Compound & Space group & System & experimental value & Functional & Theoretical smallest direct gap [eV] \\
\hline
BaSe$_3$ (barium triselenide) & P$\bar{4}$2$_1$m & uniaxial strain ∥ [100]: +3.6%, transverse dimensions constant & unstrained BaSe3 (P-421m): smallest direct gap 1.7 eV (powder, optical absorption edge) & sX-LDA & 1.484 \\